Calculated properties

We ran r²SCAN on Sc2MoN3 (No. 194) and found that its average volume per atom is 11 Å^3/atom.

We ran r²SCAN+rVV10 on ZrNO4 (No. 2) and found that its average volume per atom is 13 Å^3/atom.

When Fe2SiO4 (No. 70) is calculated with r²SCAN, the average volume per atom is 11 Å^3/atom. As measured, Fe2SiO4 (Pnma) has a volume of 10.96 Å³/atom (296 K, diffraction).

When AuVCl6 (No. 2) is calculated with r²SCAN+U+rVV10, the average volume per atom is 25 Å^3/atom.